Y₂Zr₂O₇ (#227) by DFT (r2SCAN) => lattice constant a 10.49 Å, density 5.431 g/cm³, mean distance to the nearest neighbour 2.134 Å, shortest distance from O to its first shell of neighbours 2.082 Å, longest distance from O to its first shell of neighbours 2.272 Å
brookite TiO2 (Pbca), -1.2% biaxial strain in the (001) plane by DFT (PBEsol) => lattice constant a 5.069 Å, lattice constant b 9.074 Å, lattice constant c 5.516 Å, density 4.182 g/cm³, mean distance to the nearest neighbour 1.874 Å, shortest distance from O to its first shell of neighbours 1.859 Å; vs observed: TiO2 (oP24, Pbca): a = 9.19 Å (on the paper's own axes); unstrained TiO2 (brookite, Pbca): density = 4.12 g/cm³ (X-ray)
cubic CaSnO₃ by DFT-LDA => lattice constant a 3.983 Å, density 5.435 g/cm³, mean distance to the nearest neighbour 2.156 Å, shortest distance from Sn to another atom 1.991 Å; vs observed: a = 3.8 Å (diffraction); CaSnO3 (perovskite type, Pnma): density = 5.572 g/cm³ (X-ray cell volume)
Cu₂SSe (#156) by rev-vdW-DF2 => lattice constant a 3.875 Å, lattice constant c 16.99 Å, density 5.369 g/cm³, mean distance to the nearest neighbour 2.291 Å, shortest distance from Se to its first shell of neighbours 2.277 Å, longest distance from Se to its first shell of neighbours 2.413 Å
BaSrHf2O6 (Imm2) by DFT (r2SCAN) => lattice constant a 5.855 Å, lattice constant b 8.244 Å, lattice constant c 5.864 Å, density 7.955 g/cm³, mean distance to the nearest neighbour 2.194 Å, shortest distance from Ba to its first shell of neighbours 2.689 Å
Ga₂AlN₂As (#156), +2.4% uniaxial strain along [11-20] by DFT (PBEsol) => lattice constant a 3.366 Å, lattice constant c 8.649 Å, density 5.207 g/cm³, mean distance to the nearest neighbour 2.006 Å, shortest distance from N to its first shell of neighbours 1.900 Å, longest distance from N to its first shell of neighbours 2.042 Å
Pt₂GeSi (#11) by DFT (PBEsol) => lattice constant a 5.661 Å, lattice constant b 3.641 Å, lattice constant c 6.050 Å, density 13.07 g/cm³, mean distance to the nearest neighbour 2.445 Å, β of the conventional cell 90.26 °
GeSb2Se4 (I-4m2) by DFT (r2SCAN) => lattice constant a 5.694 Å, lattice constant c 11.26 Å, density 5.752 g/cm³, mean distance to the nearest neighbour 2.817 Å, shortest distance from Se to its first shell of neighbours 2.786 Å, longest distance from Se to its first shell of neighbours 2.847 Å
AuAgTe₄ (#13) by DFT (PBEsol) => lattice constant a 8.849 Å, lattice constant b 4.366 Å, lattice constant c 10.11 Å, density 8.389 g/cm³, mean distance to the nearest neighbour 2.700 Å, β of the conventional cell 124.3 °; vs observed: b = 4.478 Å (X-ray structure refinement, on the paper's own axes), density = 8.16 g/cm³ (sylvanite, from specific gravity)
YGe3 (Cmcm), -3% biaxial strain in the (001) plane by DFT (r2SCAN) => lattice constant a 3.904 Å, lattice constant b 20.47 Å, lattice constant c 3.976 Å, density 6.415 g/cm³, mean distance to the nearest neighbour 2.587 Å, shortest distance from Ge to its first shell of neighbours 2.443 Å
rock-salt LiCl (Fm-3m), +1% uniaxial strain along [111] by DFT (r2SCAN) => lattice constant a 5.128 Å, density 2.088 g/cm³, mean transverse strain -0.195 %; vs observed: unstrained LiCl (Fm-3m): density = 2.1 g/cm³ (298 K); unstrained LiCl (rock-salt (B1), Fm-3m): a = 5.13 Å (298 K)
Ga4Al4N7As (Pm), at 4.5 GPa by DFT (PBE) => lattice constant a 5.635 Å, lattice constant b 3.212 Å, lattice constant c 10.87 Å, density 4.794 g/cm³, mean distance to the nearest neighbour 1.943 Å, shortest distance from As to its first shell of neighbours 2.252 Å
GeSi₃ (#31) by DFT (PBEsol) => lattice constant a 3.882 Å, lattice constant b 7.766 Å, lattice constant c 5.477 Å, density 3.155 g/cm³, mean distance to the nearest neighbour 2.361 Å, shortest distance from Ge to its first shell of neighbours 2.390 Å
SrCaTi₂O₆ (#225) by DFT (PBEsol) => lattice constant a 7.737 Å, density 4.581 g/cm³, mean distance to the nearest neighbour 2.094 Å
Nb3VC2N2 (Cm) by DFT (PBEsol) => lattice constant a 7.526 Å, lattice constant b 2.942 Å, lattice constant c 7.581 Å, density 7.590 g/cm³, mean distance to the nearest neighbour 2.144 Å, β of the conventional cell 95.59 °
InGaO₃ (#140), at 9 GPa by DFT (PBE) => lattice constant a 5.388 Å, lattice constant c 7.358 Å, density 7.230 g/cm³, mean distance to the nearest neighbour 1.986 Å
NbW₂Mo (#35), -2% biaxial strain in the (010) plane by DFT (PBEsol) => lattice constant a 3.107 Å, lattice constant b 4.574 Å, lattice constant c 8.800 Å, density 14.78 g/cm³, mean distance to the nearest neighbour 2.672 Å, shortest distance from W to its first shell of neighbours 2.653 Å
FeOF (#31), -1.2% biaxial strain in the (001) plane by DFT (r2SCAN) => lattice constant a 2.977 Å, lattice constant b 4.576 Å, lattice constant c 4.744 Å, density 4.669 g/cm³, mean distance to the nearest neighbour 1.928 Å, shortest distance from O to its first shell of neighbours 1.849 Å; vs observed: unstrained FeOF (rutile, P42/mnm): density = 4.58 g/cm³ (X-ray density, X-ray cell)
fluorite-type LuH₂ by DFT (r2SCAN) => lattice constant a 5.004 Å, density 9.384 g/cm³, mean distance to the nearest neighbour 2.167 Å, shortest distance from H to its first shell of neighbours 2.167 Å, longest distance from H to its first shell of neighbours 2.167 Å; vs observed: a = 5.033 Å (fluorite type), density = 9.22 g/cm³ (fluorite)
GeSi₅N₈ (#82) by DFT (r2SCAN) => lattice constant a 6.489 Å, lattice constant c 6.532 Å, density 3.925 g/cm³, mean distance to the nearest neighbour 1.745 Å, shortest distance from Si to its first shell of neighbours 1.728 Å, longest distance from Si to its first shell of neighbours 1.759 Å
wurtzite CuCl (P63mc), +0.8% uniaxial strain along [1-100] by DFT (PBE) => lattice constant a 3.837 Å, lattice constant c 6.309 Å, density 4.111 g/cm³, mean distance to the nearest neighbour 2.335 Å, shortest distance from Cu to its first shell of neighbours 2.335 Å, longest distance from Cu to its first shell of neighbours 2.357 Å; vs observed: unstrained CuCl (P63mc): a = 3.91, c = 6.42 Å (high-temperature form, above 412 C); unstrained CuCl (γ, zincblende, F-43m): density = 4.14 g/cm³
Fe2Co3Pt3 (P-4m2), -1.6% biaxial strain in the (001) plane by DFT (PBE) => lattice constant a 3.683 Å, lattice constant c 7.627 Å, density 14.03 g/cm³, mean distance to the nearest neighbour 2.598 Å, shortest distance from Fe to its first shell of neighbours 2.594 Å, longest distance from Fe to its first shell of neighbours 2.709 Å
Heusler MnFe₂Si by DFT (PBEsol) => lattice constant a 5.521 Å, density 7.683 g/cm³, mean distance to the nearest neighbour 2.391 Å; vs observed: a = 5.663 Å (L2_1 full Heusler, 300 K, powder XRD)
SiC₃ (#44), +3% uniaxial strain along [100] by DFT (PBEsol) => lattice constant a 2.862 Å, lattice constant b 9.414 Å, lattice constant c 4.899 Å, density 3.227 g/cm³, mean distance to the nearest neighbour 1.627 Å, shortest distance from Si to its first shell of neighbours 1.849 Å
WMo3N2 (C2/m), +2% biaxial strain in the (010) plane by DFT (r2SCAN) => lattice constant a 9.379 Å, lattice constant b 4.191 Å, lattice constant c 8.572 Å, density 11.07 g/cm³, mean distance to the nearest neighbour 2.120 Å, shortest distance from N to its first shell of neighbours 2.103 Å
baddeleyite (ZrO₂), +1% uniaxial strain along [010] by DFT (PBEsol) => lattice constant a 5.106 Å, lattice constant b 5.267 Å, lattice constant c 5.268 Å, density 5.854 g/cm³, mean distance to the nearest neighbour 2.089 Å, shortest distance from O to its first shell of neighbours 2.058 Å; vs observed: ZrO2 (monoclinic (baddeleyite), P21/c): a = 5.145, b = 5.208 Å (on the paper's own axes); unstrained ZrO2 (monoclinic, P21/c): density = 5.83 g/cm³ (theoretical density)
In₂GeSiO₇ (#8), +2.4% biaxial strain in the (001) plane by DFT (PBEsol) => lattice constant a 6.759 Å, lattice constant b 8.980 Å, lattice constant c 4.750 Å, density 5.236 g/cm³, mean distance to the nearest neighbour 1.768 Å, shortest distance from In to its first shell of neighbours 2.116 Å
θ-Al₂Cu (#140), at 6 GPa by DFT (PBEsol) => lattice constant a 5.899 Å, lattice constant c 4.752 Å, density 4.721 g/cm³, mean distance to the nearest neighbour 2.470 Å, shortest distance from Cu to its first shell of neighbours 2.376 Å, longest distance from Cu to its first shell of neighbours 2.518 Å; vs observed: Al2Cu (θ, tetragonal, I4/mcm) at ambient pressure: density = 4.34 g/cm³; Al2Cu (C16, I4/mcm) at ambient pressure: a = 6.05, c = 4.87 Å (stable form)
MgZnO₂ (#156), +1% biaxial strain in the (0001) plane by DFT (PBE) => lattice constant a 3.333 Å, lattice constant c 5.152 Å, density 4.077 g/cm³, mean distance to the nearest neighbour 2.003 Å, shortest distance from Zn to its first shell of neighbours 2.014 Å, longest distance from Zn to its first shell of neighbours 2.016 Å
InGa₂Al₃Sb₆ (#157) by DFT (PBE) => lattice constant a 7.665 Å, lattice constant c 7.281 Å, density 4.777 g/cm³, mean distance to the nearest neighbour 2.700 Å, shortest distance from In to its first shell of neighbours 2.840 Å, longest distance from In to its first shell of neighbours 2.852 Å
TiTa₂NbO₈ (#71), +3% uniaxial strain along [100] by DFT (r2SCAN) => lattice constant a 6.092 Å, lattice constant b 6.733 Å, lattice constant c 6.792 Å, density 7.519 g/cm³, mean distance to the nearest neighbour 2.017 Å, shortest distance from Nb to its first shell of neighbours 2.040 Å
SrSc₂SnO₆ (#155), at 8 GPa by DFT (PBE) => lattice constant a 5.605 Å, lattice constant c 13.82 Å, density 5.196 g/cm³, mean distance to the nearest neighbour 2.033 Å, shortest distance from O to its first shell of neighbours 1.994 Å, longest distance from O to its first shell of neighbours 2.180 Å